DFT results

AgF4Sb in No. 123 by SevenNet-l3i5 (machine-learned potential) → volume 15.2 Å³/atom
AsB3PSb in No. 156 by PBEsol → lowest optical phonon at the zone centre (negative if imaginary) 104.1 cm⁻¹, mean lattice thermal conductivity at 300 K 161.8 W/(m K), lattice thermal conductivity across the c axis at 300 K 199.5 W/(m K), lattice thermal conductivity along the c axis at 300 K 86.38 W/(m K), mean lattice thermal conductivity at 300 K with a single isotope of each element 183.1 W/(m K)
BiAlPAs in R3m by r²SCAN+D3(BJ)-ATM → density of states within about 0.2 eV of the Fermi level 0.271 states/eV per atom
GeSi3TiW in No. 99 by r²SCAN+SOC → volume 14.1 Å³/atom
AlAuLiSc in No. 216 by rev-vdW-DF2 → formation energy -0.69 eV/atom
CuInS2 (copper indium sulfide) in No. 31 by rev-vdW-DF2 → volume 21.9 Å³/atom [experimental value: CuInS2 (I-42d): volume 21.22 Å³/atom (diffraction)]
LaCuAl2Ga in I4mm, +3% biaxial strain in the (001) plane, other dimensions held by r²SCAN (remark: without LO-TO splitting) → highest zone-center phonon 265 cm-1
TaS in R-3m by HSE06 → computed band gap 0.00 eV
YAlO2S in P4mm by PBEsol → static dielectric constant 10.8
Rb3SeTaTe3 in No. 160, at the lattice parameters of K3TaSeTe3 by mBJ → computed smallest direct gap 1.927 eV
ε1-copper germanide in No. 59, biaxially strained by +1% in the (010) plane by LDA → computed band gap 0.00 eV
Ta3WV4Ge4 in I4mm by PBEsol → density of states within about 0.4 eV of the Fermi level 0.624 states/eV per atom, highest zone-centre vibration of the computed cell 327.4 cm⁻¹